crystal, symmetry, functional, volume [Å³/atom], measured
yellow-phase CsSnI3, Pnma, r2SCAN+rVV10, 43, "volume 43.59 Å³/atom (300 K, diffraction)"
pyrite-type RhTe2, -, DFT-r2SCAN, 23, volume 22.27 Å³/atom (diffraction)
rhombohedral Ti5Al2N3, "R-3m, No. 166", DFT-r2SCAN, 12, -
orthorhombic Th5K2Si12, "Immm, No. 71", DFT-PBE, 22, -
orthorhombic InThPo, "Pnma, No. 62", DFT-r2SCAN, 32, -
trigonal MnNiSr2O6, "P-3m1, No. 164", r2SCAN+U, 12, -
cubic SrF2, "Fm-3m, No. 225", DFT-r2SCAN, 16, volume 15.54 Å³/atom (diffraction)
RhCuZn2, P4/mmm, DFT (LDA), 12, -
orthorhombic InKClF3, "Cmcm, No. 63", r2SCAN+rVV10, 21, -
monoclinic AlTl2TeI3, "P21/c, No. 14", r2SCAN+rVV10, 39, -
orthorhombic Rh3Ni2La5, "Immm, No. 71", r2SCAN+rVV10, 23, -
triclinic PbAlO2H2F3, "P-1, No. 2", r2SCAN+rVV10, 11, volume 11.03 Å³/atom (diffraction)
tetragonal PtNiAs, "P4/nmm, No. 129", DFT-r2SCAN, 14, -
cubic GaLiO2, "Fd-3m, No. 227", DFT-r2SCAN, 9, GaLiO2 (Pna21): volume 10.75 Å³/atom (diffraction)
rhombohedral AgSr2O2Cl, "R-3m, No. 166", DFT-r2SCAN, 22, -
BaSc4Au3In, P4/nmm, DFT-r2SCAN, 24, -
KNa3Th2P4, P-3m1, r2SCAN+rVV10, 25, -
orthorhombic ThCaSi2, "Pmmn, No. 59", r2SCAN+rVV10, 24, -
Mg3Ir4Ga8, Pm-3m, DFT-r2SCAN, 15, -
rhombohedral BiNaO3, "R3c, No. 161", r2SCAN+U, 13, BiNaO3 (R-3): volume 14.30 Å³/atom (diffraction)
tetragonal InHgPt2, "I4/mmm, No. 139", DFT-PBE, 18, -
orthorhombic NiCoGe2, "Pmn21, No. 31", DFT-r2SCAN, 13, -
rhombohedral GdNaS2, "R-3m, No. 166", DFT-PBEsol, 23, "volume 23.16 Å³/atom (293 K, diffraction)"
monoclinic RhPtF5, "C2/c, No. 15", DFT-r2SCAN, 13, -